First-principles data

* CdMg$_{4}$O$_{5}$ (No. 119), (001) biaxial strain, ε$_{∥}$ = +1.6%, ε$_{⊥}$ = 0: DFT (r2SCAN) (remark: doubtful) harmonic mean of the directional hole effective masses 1.621 m_0
* ZrSn$_{3}$S$_{8}$, two-dimensional structure, uniaxial ΔL/L$_{0}$ = -0.75% along the in-plane direction orthogonal to a shortest lattice vector: DFT (LDA) (remark: doubtful: the differences between the cells may be largely numerical noise or rounding) harmonic mean of the directional hole effective masses 0.359 m_0
* CdBeF$_{4}$ (No. 65): DFT (PBE) harmonic mean of the directional hole effective masses 1.447 m_0
* YGaN2 (R-3m): DFT (PBEsol) harmonic mean of the directional hole effective masses 0.671 m_0
* BiSbSe$_{3}$, two-dimensional structure, both in-plane lattice constants changed by +2.25%: DFT (PBE) harmonic mean of the directional hole effective masses 0.844 m_0
* 2H-tungsten disulfide (No. 194), (0001) biaxial strain, ε$_{∥}$ = +3%, ε$_{⊥}$ = 0: GFN1-xTB (tight binding) harmonic mean of the directional hole effective masses 0.597 m_0, strain energy E$_{s}$ 22.08 meV/atom, average in-plane stress (σ$_{xx}$ + σ$_{yy}$)/2 (tensile > 0) 6.512 GPa; vs measured: WS2 (single layer, P63/mmc): hole mass = 0.39 m_e (monolayer, film, 300 K, parabolic fit of ARPES bands)
* orthorhombic zinc silicon nitride (No. 33): r2SCAN+rVV10 harmonic mean of the directional hole effective masses 1.167 m_0
* Sr$_{2}$ZrPbO$_{6}$ (No. 123): DFT (PBE) (remark: doubtful) harmonic mean of the directional hole effective masses 1.262 m_0
* GaCuSiO4 (I2_12_12_1), at a pressure of 3 GPa: GLLB-SC (remark: doubtful) harmonic mean of the directional hole effective masses 4.581 m_0
* Na$_{2}$HgI$_{4}$ (No. 82), (001) biaxial strain, ε$_{∥}$ = +2%, ε$_{⊥}$ = 0: DFT (r2SCAN) harmonic mean of the directional hole effective masses 1.080 m_0
* GeZn$_{3}$O$_{4}$ (No. 156): DFT (PBE) harmonic mean of the directional hole effective masses 2.220 m_0
* Sr$_{2}$BiNbO$_{6}$ (No. 25), using the Ba$_{2}$BiNbO$_{6}$ cell parameters: DFT (PBE) (remark: doubtful) harmonic mean of the directional hole effective masses 0.991 m_0
* InGaS$_{2}$, two-dimensional structure: DFT (PBEsol) harmonic mean of the directional hole effective masses 3.350 m_0
* ScAlP$_{2}$ (No. 156): DFT (r2SCAN) harmonic mean of the directional hole effective masses 2.129 m_0
* BaSnS$_{2}$ (No. 14), [010] axis strained uniaxially by +2%: DFT (PBEsol) harmonic mean of the directional hole effective masses 0.388 m_0, strain energy E$_{s}$ 1.374 meV/atom, uniaxial stress σ (positive in tension) 0.765 GPa
* beta-TaNO (No. 14), [100] axis strained uniaxially by +0.75%: DFT (LDA) (remark: doubtful) harmonic mean of the directional hole effective masses 1.186 m_0
* cubic perovskite rubidium zinc fluoride (No. 221), (111) biaxial strain, ε$_{∥}$ = +1.5%, ε$_{⊥}$ = 0: DFT (PBE) (remark: doubtful) harmonic mean of the directional hole effective masses 1.180 m_0
* ScSbSe2Te (R3m): PBE+D3(BJ) (remark: doubtful: the gap is so narrow that the bands may be inverted) harmonic mean of the directional hole effective masses 0.188 m_0
* K$_{2}$CdSiSe$_{4}$ (No. 82): DFT (LDA) (remark: doubtful) harmonic mean of the directional hole effective masses 1.707 m_0
* SbGaS$_{3}$ (No. 161), under 0.5 GPa pressure: DFT (PBEsol) harmonic mean of the directional hole effective masses 0.440 m_0, C$_{11}$ 89.09 GPa, C$_{12}$ 76.17 GPa, C$_{13}$ 29.81 GPa, C$_{33}$ 66.07 GPa
* spinel sodium molybdate: PBEsol+U harmonic mean of the directional hole effective masses 6.375 m_0
* BaCaCu4O4 (I-4m2): DFT (LDA) harmonic mean of the directional hole effective masses 3.274 m_0
* LaScTa2S8 (lanthanum scandium tantalum sulfide) (No. 8): DFT (PBE) (remark: doubtful) harmonic mean of the directional hole effective masses 2.401 m_0
* Sn$_{2}$LaNbO$_{6}$ (No. 225): DFT (PBE) harmonic mean of the directional hole effective masses 0.456 m_0